DFT results

Compound & Space group & Case & lab value & Functional & Remark & Result \\
\hline
InZn2LiTe4 & No. 121 & under an applied pressure of 0.5 GPa & - & CHGNet 0.3.0 (machine-learned potential) & - & mean atomic volume 31 Å³ per atom \\
PtZrP2Br2 & No. 6 & - & - & rev-vdW-DF2 & doubtful & DOS within ~0.2 eV of E_F 0.287 states/eV per atom \\
AlMn3C & No. 221 & - & saturation moment per atom 0.75 μB (cubic perovskite) & GGA-PBEsol & - & magnetic moment 0.8 μB per atom \\
CrMnLaGe2 & No. 119 & - & - & GGA-PBE & not the ground state & magnetic moment 0.9 μB per atom \\
CuZr & Cmcm & -3% biaxial strain in the (100) plane & - & optB86b-vdW & - & DOS within ~0.2 eV of E_F 1.077 states/eV per atom; mean Fermi velocity ⟨v_F⟩ 2.427 10⁵ m/s \\
AlTi3N & No. 221 & -1.5% [110] uniaxial strain & - & RPBE & - & E(ε) − E(0) 0.500 meV/atom; uniaxial normal stress (compression negative) -1.701 GPa \\
GeSiN2O & No. 9 & +1.5% (100) biaxial strain & - & GGA-PBE & - & electron effective mass m* 0.42 m_0 \\
cubic TiSrO3 & No. 221 & initial space group: Pm-3m & bulk modulus 183 GPa (cubic, polycrystal, 293 K) & rigid-ion Morse (force field) & - & bulk modulus 169 GPa \\
wurtzite ZnS & No. 186 & - & C44 28 GPa (single crystal, ultrasonic), Poisson's ratio 0.31 (single crystal); ZnS (F-43m): transverse speed of sound 2.776 km/s (295 K, Voigt-Reuss-Hill average of measured elastic constants); ZnS (phase not stated): longitudinal speed of sound 5.47 km/s; ZnS (β (cubic), F-43m): Debye temperature 340 K (single crystal) & MACE-MPA-0+D3(BJ) (machine-learned potential) & - & C44 24.67 GPa; isotropic Poisson ratio (VRH) 0.327; polycrystalline longitudinal elastic wave velocity v_l 5.340 km s⁻¹; aggregate shear-wave velocity V_S 2.709 km s⁻¹; Debye temperature Θ_D from the average sound velocity 335.6 K \\
Ti4Cu3CaO12 & No. 204 & +0.75% (001) biaxial strain & - & GGA-PBE & - & magnetic moment 0.1 μB per atom \\
ordered WVS2.5Te1.5 & No. 8 & - & - & PBE+D3(BJ) & - & mean atomic volume 19 Å³ per atom \\
VNbCN & No. 25 & lattice fixed to that of TaNbCN & - & GGA-PBE & - & magnetic moment 0.1 μB per atom \\